Q: What does PBEsol give for strontium tin lead oxide (Sr₂SnPbO₆) [C2/m, No. 12]?
A: The volume is 14.1 A^3/atom.

Task: estimate the PBEsol result for intermetallic AgCu₄ [P4₂/m, No. 84].
Answer: volume 12.5 A^3/atom

Task: estimate the r2SCAN result for Cs₃Rb₂CuSbP [R3m, No. 160].
Answer: volume 38.8 A^3/atom

Q: What does SevenNet-0 (machine-learned potential) give for rhombohedral lanthanum ferrite (-1% axial strain in the [11-20] direction) (remark: doubtful)?
A: The volume is 12.5 A^3/atom.
In the lab, unstrained LaFeO3 (Pnma) shows a volume of 12.14 Å³/atom (275 K, diffraction).

Q: What does BEEF-vdW give for potassium tantalum niobium oxide (K₂TaNbO₆) [Cm, No. 8]?
A: The volume is 13.5 A^3/atom.

Task: estimate the r2SCAN result for intermetallic CaPdCuGa₂ [I-4m2, No. 119] (under 2.5 GPa pressure).
Answer: volume 17.9 A^3/atom

Task: estimate the PBEsol result for GeC₂N₄ [Pn-3m, No. 224].
Answer: volume 23.2 A^3/atom

Task: estimate the r²SCAN+D3(BJ) result for Sn₃Se₄Te₂ [P3m1, No. 156].
Answer: volume 28.0 A^3/atom

Task: estimate the PBEsol result for iron tungsten phosphide (FeWP₂) [P6₃/mmc, No. 194].
Answer: volume 12.9 A^3/atom

Q: What does HSE06 give for LaNiAs2 [P4/nmm] (+2% biaxial strain in the (001) plane)?
A: The volume is 20.9 A^3/atom.

Q: What does r2SCAN give for tantalum arsenide (Ta₃As₄) [I4/mmm, No. 139]?
A: The volume is 17.0 A^3/atom.

Q: What does r2SCAN give for intermetallic Nb₅MoPt₄ [P4/mmm, No. 123]?
A: The volume is 16.8 A^3/atom.